Computed values

Q: What does PBEsol give for CdTe4Zn3 (No. 156) (biaxial ε_∥ = -1.2%, (0001) plane) (remark: doubtful)?
A: The mean electronic relative permittivity is 8.983 and the long-wavelength refractive index (mean over directions) is 2.997.

Q: What does LDA give for CdI2 (No. 166)?
A: The mean electronic relative permittivity is 5.573, the long-wavelength refractive index (mean over directions) is 2.361 and the birefringence (extraordinary less ordinary index) is -0.196.
In the lab, CdI2 (phase not stated) shows an electronic permittivity of 4.3 (along c, infrared reflectivity), a refractive index of 2.7 (at 600 nm) and a size of the birefringence of 0.2 (single crystal, at 650 nm, approximate, uniaxial negative).

Q: What does PBE give for As3PS12Zr2 (No. 6) (remark: doubtful)?
A: The mean electronic relative permittivity is 7.031 and the long-wavelength refractive index (mean over directions) is 2.652.

Task: estimate the LDA result for Ba3BPO3 (P63/mmc).
Answer: mean electronic relative permittivity 5.309 and long-wavelength refractive index (mean over directions) 2.304

Q: What does PBE+D3(BJ) give for GeS2 (No. 137) (biaxial ε_∥ = -4.5%, (001) plane)?
A: The mean electronic relative permittivity is 6.200 and the long-wavelength refractive index (mean over directions) is 2.490.
As measured, unstrained GeS2 (amorphous) has a refractive index of 2.2 (at 589 nm).

Q: What does PBE give for Al2GaInN12Sc8 (No. 2) (biaxial ε_∥ = -4.5%, (001) plane) (remark: doubtful)?
A: The mean electronic relative permittivity is 9.755 and the long-wavelength refractive index (mean over directions) is 3.123.

Q: What does r2SCAN give for AlInO3 (No. 194) (+1% axial strain along [0001] at fixed cross-section)?
A: The mean electronic relative permittivity is 3.655, the long-wavelength refractive index (mean over directions) is 1.912 and the birefringence (extraordinary less ordinary index) is -0.060.

Task: estimate the PBE+D3(BJ) result for Mo4S5Se3 (No. 156) (remark: doubtful).
Answer: mean electronic relative permittivity 13.55 and long-wavelength refractive index (mean over directions) 3.681

Task: estimate the PBE result for LaAlO3 (I4/mcm).
Answer: mean electronic relative permittivity 4.706, long-wavelength refractive index (mean over directions) 2.169 and birefringence (extraordinary less ordinary index) 0.032
Experimentally, LaAlO3 (phase not stated) has an electronic permittivity of 4 and a refractive index of 4.98 (at 299792 nm, at 1 THz).

Q: What does PBE give for wurtzite ZnO (P63mc) (remark: doubtful)?
A: The mean electronic relative permittivity is 5.559.
When it is measured, the electronic permittivity is 3.75 (wurtzite).

Q: What does r2SCAN give for F6InLiTl2 (No. 225) (uniaxial [001] strain of +2%)?
A: The mean electronic relative permittivity is 2.936, the long-wavelength refractive index (mean over directions) is 1.713 and the birefringence (extraordinary less ordinary index) is -0.003.

Task: estimate the r2SCAN result for AsSSe2Tl3 (No. 8) (uniaxial [001] strain of +1.6%) (remark: doubtful).
Answer: mean electronic relative permittivity 9.011 and long-wavelength refractive index (mean over directions) 3.002

Task: estimate the PBE result for w-BN (P63mc) (+2% uniaxial strain along [0001]).
Answer: mean electronic relative permittivity 4.577
In the lab, unstrained BN (phase not stated) shows an electronic permittivity of 4.5 (optical dielectric constant).

Q: What does PBE give for AlP (No. 216) (at the lattice parameters of AlAs)?
A: The mean electronic relative permittivity is 8.584, the long-wavelength refractive index (mean over directions) is 2.930 and the birefringence (extraordinary less ordinary index) is 0.000.
As measured, unstrained AlP (F-43m) has an electronic permittivity of 7.54. As measured, unstrained AlP (zincblende, F-43m) has a refractive index of 3 (at 500 nm).

Q: What does PBE give for wurtzite GaP (P63mc) (remark: doubtful)?
A: The mean electronic relative permittivity is 10.35 and the long-wavelength refractive index (mean over directions) is 3.216.
Experiment gives GaP (F-43m) an electronic permittivity of 8.998 (single crystal, 300 K, infrared optical measurement) and a refractive index of 3.31 (typical value).

Task: estimate the PBE result for CdZnTe2 (P-4m2) (-3% biaxial strain in the (001) plane, other dimensions held) (remark: doubtful).
Answer: mean electronic relative permittivity 8.940 and long-wavelength refractive index (mean over directions) 2.990